Calculated properties

h-BN, -2% (0001) biaxial strain / GW (G₀W₀@PBE) / calculated lowest direct bandgap: 5.361 eV [measured: BN (hexagonal (h-BN), P63/mmc): smallest direct gap = 6.4 eV (film, 300 K, photocurrent spectroscopy)]
NiAl5 (Immm), at 1.5 GPa / PBEsol / average volume per atom: 15.0 Å3/atom
tetragonal CrFe3 (P4/mmm) / PET-OMat-S (machine-learned potential) / average volume per atom: 11.4 Å3/atom
hcp Mg / PBEsol / lattice constant a: 3.175 Å / unit cell dimension c: 5.153 Å / theoretical density: 1.794 g/cm^3 / average nearest-neighbor distance: 3.162 Å / shortest bond length from Mg to its first coordination sphere: 3.162 Å / maximum first-shell bond length around magnesium: 3.175 Å [measured: a = 3.2, c = 5.2 Å, density = 1.74 g/cm³ (cast)]
orthorhombic LiTiWO5 (Amm2), [001] axis strained uniaxially by -0.75% / PBEsol / maximum first-shell bond length around oxygen: 2.133 Å / avg. transverse strain εT: 0.224 %
quartz (SiO2) (P3_121), at a pressure of 20 GPa / non-SCC DFTB (tight binding) (remark: without LO-TO splitting) / top zone-centre optical mode: 1175 cm^-1 [measured: SiO2 (P3221) at ambient pressure: highest zone-centre phonon = 1157 cm⁻¹ (1.5 K, infrared reflectivity fit)]
monoclinic SnSi3 (C2), constrained to the GeSi3 lattice / PBE / average nearest-neighbor distance: 2.381 Å / mean distance d_avg of the 4 nearest atoms from the Sn site: 2.624 Å
BP, two-dimensional crystal / PBEsol+D3(BJ) (remark: without LO-TO splitting) / top zone-centre optical mode: 977 cm^-1
orthorhombic MnFe2Co (Pmmm) / WC / magnetization M: 2.00 μB per atom
ZnS (P3m1), +1.6% uniaxial strain along [1-100] / PET-OMat-S (machine-learned potential) / average volume per atom: 20.4 Å3/atom [measured: unstrained ZnS (8-layer polytype, P63mc): volume = 19.71 Å³/atom (diffraction)]
cubic KBiTi2O6 (Fm-3m), at a pressure of 6 GPa / revPBE / electron effective mass m*: 0.29 m_e
trigonal Pb2SbAsTe5 (P3m1) / rev-vdW-DF2 / theoretical density: 7.191 g/cm^3 / average nearest-neighbor distance: 3.086 Å / lattice constant a: 4.369 Å / unit cell dimension c: 17.45 Å / mean distance d_avg of the 6 nearest atoms from the Pb site: 3.224 Å